Simulation summary

We ran r2SCAN on the alpha-Fe(310) surface and found that its surface energy σ is 2.48 J/m2. Experimentally, Fe (Im-3m) has a mean surface energy of 2 J/m² (rounded value).
We ran r2SCAN on Y2Ir3In (R-3m) and found that its cell volume per atom is 19.1 Å³ per atom.
When ordered Sc0.75Al0.25N (P-43m) is calculated with r2SCAN, the net magnetization is 0.00 μB/atom.
When TmCrGe (Cmcm) is calculated with r2SCAN, the cell volume per atom is 19.4 Å³ per atom.
When NbFe2Au7 (P4/mmm) is calculated with r2SCAN, the net magnetization is 0.00 μB/atom.
When CuPt2ScO6 (P42/nnm) is calculated with r2SCAN, the heat of formation is -1.26 eV per atom.
When LaAgRuO4 (Pmc21) is calculated with r2SCAN, the maximum local magnetic moment is 0.87 μ_B, the net magnetization is 0.00 T and the energy of the lowest non-ferromagnetic order relative to the ferromagnetic state is -137 meV per magnetic atom.
When MoGeBi (Cccm) is calculated with r²SCAN+rVV10, the cell volume per atom is 21.8 Å³ per atom.
We ran HSE06 on BaC3P3O9NH10 (P-1) and found that its calculated E_g^dir is 7.58 eV.
We ran r²SCANh on NbO2 (P-1) and found that its calculated E_g^dir is 1.05 eV and its crystallographic density D_x is 5.00 g/cm³. Experiment gives NbO2 (tetragonal, I41/a) a density of 5.9 g/cm³ (theoretical density).
When NiTi3N4 (P21/m) is calculated with r2SCAN (remark: the magnetic order is undecided), the net magnetization is 0.00 μB/atom.
When FeGa2Sn (P4/nmm) is calculated with r2SCAN, the crystallographic density D_x is 7.19 g/cm³, the formation energy with respect to competing phases is 140 meV per atom, the atomisation energy per atom is 3.34 eV per atom and the density of states at the Fermi level is 0.43 per eV per atom.
We ran r²SCAN+U on ZnMnO2 (I-42d) and found that its crystallographic density D_x is 5.05 g/cm³.
When Ni9N (I4/mmm) is calculated with r2SCAN (remark: the magnetic order is undecided), the maximum local magnetic moment is 0.81 μ_B, the net magnetization is 0.00 T, the magnitude of the spin polarisation of the Fermi-level density of states is 0.00 % and the energy of the lowest non-ferromagnetic order relative to the ferromagnetic state is -2 meV per magnetic atom.
When CuAg (Pm-3m) is calculated with r2SCAN, the crystallographic density D_x is 9.90 g/cm³, the atomisation energy per atom is 3.25 eV per atom and the density of states at the Fermi level is 0.282 per eV per atom. Experimentally, CuAg (amorphous) has a density of 9.75 g/cm³ (metallic glass).
We ran r2SCAN on Tl5PbSi3 (P21/m) and found that its crystallographic density D_x is 8.98 g/cm³, its formation energy with respect to competing phases is 31 meV per atom, its atomisation energy per atom is 3.00 eV per atom and its density of states at the Fermi level is 0.31 per eV per atom.
When BiNi2AlO6 (C2) is calculated with r²SCAN+U+rVV10, the heat of formation is -1.59 eV per atom.
When TiV3O8 (P1) is calculated with r²SCAN+U, the E(trial's own order) − E(lowest order found, collinear or not) is 0.0 meV per magnetic atom, the noncollinear stabilization energy with the crystal structure held fixed is 0.0 meV per magnetic atom, the stabilisation energy of non-collinear magnetic order with respect to the lowest-energy collinear order is 0.0 meV per magnetic atom, the energy gain of noncoplanar order over the lowest coplanar or collinear state is 0.0 meV per magnetic atom, the E_FM − E_min (minimum over collinear and non-collinear orders) is 0.0 meV per magnetic atom and the net magnetization after relaxing the spin orientations is 0.25 T.
When GdCu3O3 (P2/c) is calculated with r2SCAN (remark: the magnetic order is undecided), the maximum local magnetic moment is 6.86 μ_B, the net magnetization is 0.00 T and the energy of the lowest non-ferromagnetic order relative to the ferromagnetic state is -4 meV per magnetic atom.
We ran HSE06 on Na2HfF6 (P-31m) and found that its calculated E_g^dir is 9.74 eV.
We ran r²SCAN+U on MnOF (P-421m) and found that its net magnetization is 1.33 μB/atom.
We ran HSE06 on W3O5 (Pnma) and found that its calculated E_g^dir is 0.53 eV and its crystallographic density D_x is 10.25 g/cm³.
When Fe2O(AsO4) (P21/c) is calculated with r²SCAN+U, the maximum local magnetic moment is 3.70 μ_B, the net magnetization is 0.00 T and the energy of the lowest non-ferromagnetic order relative to the ferromagnetic state is -93 meV per magnetic atom.
We ran r2SCAN on NaCl-type CrSe and found that its cell volume per atom is 18.8 Å³ per atom. Experiment gives CrSe (P63/mmc) a volume of 17.97 Å³/atom (diffraction).
We ran r²SCAN+U on LiNi2Fe3O4(BO3)2 (Pbam) and found that its calculated E_g^dir is 0.88 eV.
We ran r2SCAN on AgGeF3 (P21/c) and found that its heat of formation is -1.92 eV per atom.
We ran r²SCAN+rVV10 on Bi2O3 (P-421c) and found that its heat of formation is -1.33 eV per atom. As measured, Bi2O3 (α (bismite), P21/c) has a formation enthalpy of -573.9 kJ/mol (298 K).
We ran r²SCAN+U on NiFe2SiO6 (C2/m) and found that its maximum local magnetic moment is 3.97 μ_B, its net magnetization is 0.00 T and its energy of the lowest non-ferromagnetic order relative to the ferromagnetic state is -110 meV per magnetic atom.
We ran r2SCAN on WSiB (P63mc) and found that its K_0 is 248 GPa.
We ran diffusion Monte Carlo on cohesion (with LDA's fixed nodes) on Y4C2SBrCl (P63mc) and found that its E_coh (DMC) is 5.96 eV per atom.
We ran r2SCAN on CaScCCl (P63mc) and found that its shear modulus μ is 28 GPa and its modulus of elasticity in tension is 74 GPa.
We ran r2SCAN on Sr2CoSe4 (P21/c) and found that its calculated bandgap energy is 0.00 eV.